Task: estimate the GGA-PBEsol result for GaIn2Y2N5 (R-3m, No. 166) ((10-10) plane strained biaxially by -0.75%) (remark: without LO-TO splitting).
Answer: highest optical phonon frequency at Γ 583 cm^-1

Q: What does r²SCAN give for CaYCuAl (F-43m)?
A: The cell volume per atom is 23 Å^3/atom.

Task: estimate the HSE03 result for PtAgCu3 (R3m) (on the lattice of NiAgCu3).
Answer: density of states N(E) averaged over approximately EF ± 0.2 eV 0.270 states/eV per atom

Task: estimate the GGA-PBEsol result for LiCsTeCl6 (P312, No. 149) (at a pressure of 8 GPa).
Answer: lowest optical-branch frequency at the BZ center (negative for an imaginary mode) -60.58 cm^-1, average ε∞ 4.211, orientationally averaged refractive index in the long-wavelength limit 2.052 and optical birefringence (extraordinary minus ordinary) -0.024

Q: What does r²SCAN+rVV10 give for Ti2VSn (P4/mmm)?
A: The E_form is -0.3 eV per atom.

Q: What does GGA-PBEsol give for BiCu3S4 (I-42m, No. 121) (remark: without LO-TO splitting)?
A: The highest optical phonon frequency at Γ is 305 cm^-1.

Q: What does LDA give for ordered In0.2Al0.8Sb (I-4m2, No. 119)?
A: The calculated energy gap is 1.0 eV.

Q: What does GGA-PBEsol give for InScCO (R-3m, No. 166)?
A: The elastic modulus C44 is 48.35 GPa, the isotropic Poisson ratio (VRH) is 0.292, the longitudinal acoustic velocity (polycrystalline average) is 6.546 km/s, the aggregate shear-wave velocity VS is 3.546 km/s and the θD from elastic constants is 492.3 K.

Q: What does r²SCAN give for WZnO4 (P2/c, No. 13) (ε = +2.4% along [001], all other strain components zero)?
A: The static relative permittivity is 20.
In experiments on unstrained WZnO4 (P2/c), the static permittivity is 15 (microwave permittivity).

Task: estimate the r²SCAN result for Mo3Nb (P4/mmm, No. 123).
Answer: cell volume per atom 16 Å^3/atom

Task: estimate the GGA-PBEsol result for AlBN2 (P3m1, No. 156) (at a pressure of 10 GPa).
Answer: lowest optical-branch frequency at the BZ center (negative for an imaginary mode) 299.9 cm^-1, average κL at 300 K 62.99 W/(m K), κL (⊥ c, 300 K) 59.69 W/(m K), lattice thermal conductivity κL along c at 300 K 69.58 W/(m K) and average lattice thermal conductivity of the isotopically pure crystal at 300 K 63.95 W/(m K)

Q: What does HSE give for CoCN2 (P63/mmc, No. 194)?
A: The lowest optical-branch frequency at the BZ center (negative for an imaginary mode) is 77.66 cm^-1.

Task: estimate the GGA-PBEsol result for ZnCdMg2Se4 (P3m1, No. 156) (remark: without LO-TO splitting).
Answer: highest optical phonon frequency at Γ 314 cm^-1

Q: What does r²SCAN+rVV10 give for ordered ScSe0.5S0.5 (P63/mmc, No. 194)?
A: The density of states N(E) averaged over approximately EF ± 0.2 eV is 0.371 states/eV per atom.

Q: What does PET-OMAD-S (machine-learned potential) give for Hg2Cd4STe5 (P3m1, No. 156) ((0001) plane strained biaxially by -2%)?
A: The lowest optical-branch frequency at the BZ center (negative for an imaginary mode) is 14.24 cm^-1.

Q: What does HLE17 give for B2NP (Pmn21, No. 31) (-1.5% axial strain in the [010] direction)?
A: The calculated energy gap is 1.6 eV.

Task: estimate the r²SCAN+SOC result for V4Pt (R-3m).
Answer: density of states N(E) averaged over approximately EF ± 0.2 eV 0.925 states/eV per atom

Q: What does GGA-PBEsol give for Al3Ga2InSb6 (P3m1, No. 156)?
A: The elastic modulus C44 is 24.28 GPa, the isotropic Poisson ratio (VRH) is 0.273, the empirical-model Hv is 4.073 GPa, the longitudinal acoustic velocity (polycrystalline average) is 4.180 km/s, the aggregate shear-wave velocity VS is 2.336 km/s and the θD from elastic constants is 249.6 K.

Task: estimate the PET-OMat-S (machine-learned potential) result for LuYLi6As4 (C2/m, No. 12).
Answer: lowest optical-branch frequency at the BZ center (negative for an imaginary mode) 81.65 cm^-1

Q: What does MEAM (force field) give for CoFe2 (I4/mmm, No. 139) (at a pressure of 12 GPa) (remark: without LO-TO splitting)?
A: The highest optical phonon frequency at Γ is 315 cm^-1.

Q: What does HSE give for ScLaSbTe (R3m, No. 160)?
A: The density of states N(E) averaged over approximately EF ± 0.2 eV is 0.380 states/eV per atom and the avg. Fermi velocity vF is 6.583 10⁵ m/s.

Q: What does GGA-PBEsol give for MgK2I4 (I4/mmm, No. 139) (remark: doubtful: two programs disagree under PBEsol)?
A: The directionally averaged hole effective mass (harmonic mean) is 1.177 mₑ, the isotropic Poisson ratio (VRH) is 0.325, the aggregate shear-wave velocity VS is 1.282 km/s and the θD from elastic constants is 124.2 K.

Q: What does r²SCAN give for Ge3Si6C (Cm, No. 8) (+1.5% axial strain in the [001] direction) (remark: without LO-TO splitting)?
A: The highest optical phonon frequency at Γ is 622 cm^-1.

Q: What does r²SCAN+D3(BJ) give for W3NbS2Se6 (P3m1, No. 156) (remark: without LO-TO splitting)?
A: The highest optical phonon frequency at Γ is 412 cm^-1.

Q: What does BEEF-vdW give for Sb4O2S2TeSe (Cm, No. 8)?
A: The cell volume per atom is 26 Å^3/atom.

Task: estimate the rVV10 result for Be2F3I (Cm, No. 8).
Answer: lowest optical-branch frequency at the BZ center (negative for an imaginary mode) 50.55 cm^-1

Q: What does r²SCAN give for Na2LiH3I2ClBr3 (P1) (remark: doubtful)?
A: The directionally averaged hole effective mass (harmonic mean) is 1.183 mₑ.

Q: What does r²SCAN+rVV10 give for Al3Te2Se (C2/m, No. 12)?
A: The density of states N(E) averaged over approximately EF ± 0.4 eV is 0.381 states/eV per atom.

Task: estimate the HSE result for Ga3AlN2As2 (Fmm2).
Answer: E_form -0.3 eV per atom

Q: What does HSE give for Cu2Eu2SiGe (P-6m2, No. 187) (remark: doubtful: it relaxed to a cell whose proportions differ from the given one's by over 8%)?
A: The net magnetic moment μ is 2.3 μB/atom.

Q: What does PET-OMAD-S (machine-learned potential) give for BaCaAu2P2 (P-3m1)?
A: The bulk modulus is 69 GPa.

Q: What does MACE-MPA-0 (machine-learned potential) give for InPd3Ca2 (R-3m, No. 166)?
A: The E_form is -0.7 eV per atom.